First-principles data

Formula; Space group; observed; Method; Result
intermetallic HfZr2Al; #123; -; rVV10; theoretical energy band gap 0.00 eV
PtB; I41/amd; PtB (P63/mmc): volume 9.91 Å³/atom (diffraction); r²SCAN; average volume per atom 10.9 A^3/atom